## keatite (silicon(IV) oxide) (P43212)
PBEsol results
lattice constant a: 7.556 Å
c lattice constant: 9.181 Å
mass per unit volume: 2.284 g/cc
average nearest-neighbour interatomic distance: 1.624 Å
closest atom–atom distance: 1.621 Å
measured: a = 7.456, c = 8.604 Å (keatite, tetragonal); SiO2 (amorphous, fused quartz): density 2200 kg/m³ (298 K)

## SnSiGe (Cm)
PBE results
atomic volume: 26.3 A^3/atom

## CsNiCl3-type cesium cadmium tribromide
HSE06@PBE results
calculated electronic band gap: 4.01 eV
measured: optical gap 4.1 eV (experimental value quoted from earlier work)

## SnPtSe4, atomically thin sheet
WC results
VBM depth below vacuum: 5.46 eV

## half-Heusler HfPtGe (F-43m), (110) surface, 4.3 Å film
PBEsol results
average nearest-neighbour interatomic distance: 2.552 Å
geometric slab thickness excluding atomic radii: 2.314 Å
closest atom–atom distance: 2.485 Å

## CaMgAsBr (Pmm2), neutral magnesium vacancy (V_Mg), vs. pure elements, 32 atoms/cell
PET-OMat-S (machine-learned potential) results
energy of formation: 2.62 eV

## Na4MgCdCl8 (P2/m)
PBEsol results
mass per unit volume: 2.697 g/cc
average nearest-neighbour interatomic distance: 2.617 Å
lattice constant a: 6.936 Å
cell length b: 3.851 Å
c lattice constant: 11.81 Å
cell angle beta (conventional cell): 90.46 degrees

## chalcopyrite CdGeAs2 (I-42d), neutral As-on-Ge antisite, 32-atom cell, from the pure elements
PET-OMat-S+D3(BJ) (machine-learned potential) results
energy of formation: 0.94 eV

## Li2MgPb (Fm-3m), neutral Pb vacancy, 32-atom cell, from the pure elements
PBEsol+D3(BJ) results
remark: doubtful: it includes the strain energy of another functional's geometry
energy of formation: 2.27 eV

## AgTa2Sb3 (P-4m2)
rVV10 results
near-Fermi-level density of states (DOS, window half-width ≈ 0.4 eV): 0.485 states/eV per atom

## SnSi4CGe4 (Imm2)
PET-OMAD-S (machine-learned potential) results
minimum optical phonon frequency ω_min at the Γ point (imaginary modes negative): 60.85 cm⁻¹

## InAl4P3As2 (Imm2)
r2SCAN results
lattice constant a: 3.976 Å
cell length b: 3.987 Å
c lattice constant: 28.23 Å

## HgCd2S2Se (P3m1), (11-20) surface, 8.5 Å film
LDA results
VBM depth below vacuum: 5.98 eV

## ordered GeS0.5Se0.5 (Pmc21), atomically thin sheet, 1 monolayer
PBEsol results
calculated minimum direct band gap: 1.325 eV
measured: bulk GeS0.5Se0.5 (alloy, Pnma): smallest direct gap 1.38 eV (polarised absorption and photoreflectance)

## In4Te3 (R-3m), Cl substituting for Te (site 2 of 2), 16.7% Cl
PBEsol results
near-Fermi-level density of states (DOS, window half-width ≈ 0.4 eV): 0.357 states/eV per atom

## Mg2GaVP4 (I-4), neutral gallium vacancy (Vac_Ga), supercell of 32 atoms
PBEsol results
mean outward displacement of first-shell atoms from the defect site: -0.672 Å
largest host-atom relaxation distance: 1.440 Å

## RuPdSi4 (R-3m), arsenic dopant on a silicon site (As_Si) (10-fold site), with 6.25% arsenic
PBEsol results
lattice constant a: 4.027 Å
c lattice constant: 19.76 Å
average distance from the dopant site to its 10 nearest neighbors: 2.715 Å
relative variation of the volume per atom: 1.078 %

## PdAu2(001) surface (Cmcm), 4.1 Å thick film
PBE results
average nearest-neighbour interatomic distance: 2.813 Å
geometric slab thickness excluding atomic radii: 2.085 Å
closest atom–atom distance: 2.795 Å

## Sb2Se2Te, neutral selenium vacancy (V_Se) in a sheet, supercell of 35 atoms
HSE03 results
VBM depth below vacuum: 5.16 eV

## MgO (magnesium monoxide), (110) surface plane, 8.9 Å thick film
LDA results
calculated electronic band gap: 2.05 eV
measured: bulk MgO (magnesia, Fm-3m): band gap 7.8 eV

## SnW3O8 (Immm)
r2SCAN results
remark: doubtful: the cell and its end members may not have kept one structure
mixing energy relative to SnO2 and WO2 in the P42/mnm structure: 102.4 meV/atom

## wurtzite indium monoantimonide(11-20) surface, 9.4 Å thick film
PBEsol results
CBM depth below vacuum: 3.59 eV
measured: InSb (F-43m): electron affinity 4.59 eV

## BaSrCu4O4 (I-4m2)
r2SCAN results
atomic volume: 15.6 A^3/atom

## Al5SbP3As (P1)
r2SCAN results
remark: doubtful: it includes the strain energy of another functional's geometry
E_f: -0.59 eV per atom